Computed values

brucite H2MgO2 [P-3m1, no. 164], isolated sheet, 2L
functional: HSE06@PBE
computed energy gap: 5.02 eV

WIrO4 [Cmmm, no. 65]
functional: PET-MAD-S 1.6 (machine-learned potential)
compression modulus: 257 GPa

ZrNbCN [R3m, no. 160], (11-20) slab, film thickness 6.4 Å
functional: PBEsol
average nearest-neighbour interatomic distance: 2.105 Å
z_max − z_min of the slab's atomic positions: 4.775 Å
shortest nearest-neighbor distance: 2.034 Å

Pt2Sn3 [P63/mmc, no. 194], H_{i}^0, supercell size: 30 atoms
functional: r2SCAN
DOS within ~0.4 eV of EF: 0.274 states/eV per atom

Ru [Fm-3m, no. 225], (111) slab, film thickness 13.2 Å
functional: LDA
electron work function: 5.34 eV
observed: Ru (hexagonal close packed, P63/mmc): work function = 4.71 eV

AgAu3 [P-3m1, no. 164]
functional: PET-OMat-S (machine-learned potential)
V/N: 17.9 Å^3/atom

W3Ti5Si6Ge2 [Pmm2, no. 25]
functional: PBEsol
DOS within ~0.4 eV of EF: 0.493 states/eV per atom

AgP2 [P21/c, no. 14], (001) slab, film thickness 10.7 Å
functional: PBEsol
average nearest-neighbour interatomic distance: 2.256 Å
z_max − z_min of the slab's atomic positions: 9.569 Å
shortest nearest-neighbor distance: 2.107 Å

YSc2In2N5 [R3m, no. 160], V_{N}^0 (site 5 of 5), 30-atom cell, μi = μi(pure element)
functional: r2SCAN
remark: doubtful
ΔEf: 3.01 eV

ZrNCl, V_{Zr}^0 in a sheet, supercell size: 24 atoms
functional: PBEsol
remark: doubtful
computed max. energy gap near EF: 1.812 eV
computed energy separation between the highest filled and lowest empty states: 0.182 eV

ordered Mg0.2Zn0.8O [R3m, no. 160], V_{Zn}^0 (site 2 of 4), supercell size: 30 atoms
functional: PBEsol
remark: doubtful: the moment doesn't fit the electron count, so bands are partly filled on this k-mesh
computed max. energy gap near EF: 0.990 eV
computed energy separation between the highest filled and lowest empty states: 0.000 eV
observed: Mg0.2Zn0.8O (wurtzite, P63mc): band gap = 3.58 eV (film, 300 K, UV-Vis transmittance and reflectance)

PbSn4SeTe4 [Fmm2], Bi substituting for Te (site 2 of 4), 1 in 12
functional: PBE
remark: doubtful
ΔE_sub: 1.31 eV

NbSnPtSe5S, sheet
functional: PBEsol
ΔEf: -0.47 eV/atom

NbSi3C4 [P3m1, no. 156]
functional: revPBE
DOS within ~0.4 eV of EF: 0.308 states/eV per atom

Fe3Ni2, (001)-oriented slab, t_film ≈ 13 Å, surface ∥ parent {100}_tet, Pt replacing the outermost Ni
functional: PBEsol
electron work function: 5.18 eV

InGa2As3 [P3m1, no. 156], (11-20) slab, film thickness 6.3 Å
functional: WC
electron affinity χ: 4.52 eV

TiO2 [Pnma], (010) surface, 7.5 Å film
functional: PBEsol
surface energy per unit area: 0.43 J/m2
observed: TiO2 (rutile, P42/mnm): mean surface energy = 2.2 J/m² (calorimetry)

β-tin Si, In_{Si}, site fraction 1/48
functional: PBE
remark: doubtful: it includes the strain energy of another functional's geometry
ΔE_sub: 0.68 eV

Al2NP [P3m1, no. 156], (11-20) slab, film thickness 3.5 Å
functional: PBEsol
surface energy per unit area: 0.49 J/m2

ordered Mg0.5Zn0.5O [C2/m, no. 12], Mg_{Zn}^0, 32-atom cell, μi = μi(pure element)
functional: AM05
remark: doubtful: it includes the strain energy of another functional's geometry
ΔEf: -2.66 eV

NaLiNb2O6 [R3]
functional: PBE0@PBE
computed energy gap: 6.73 eV

ordered HfS0.5Se1.5 [P3m1, no. 156], P_{S}, site fraction 1/4
functional: r2SCAN+D3(BJ)
lattice parameter a: 3.715 Å
lattice parameter c: 12.08 Å
⟨dNN⟩ (dopant site, 3-fold coordination): 2.539 Å
volumetric strain based on volume per atom: -1.291 %

LiInTi2O6 [R3]
functional: PBEsol
lattice parameter a: 5.108 Å
lattice parameter c: 14.28 Å

Mo6GaAs [Pm-3], In substituting for As, 1 in 4
functional: PBE
lattice parameter a: 4.979 Å
⟨dNN⟩ (dopant site, 12-fold coordination): 2.834 Å
volumetric strain based on volume per atom: 1.222 %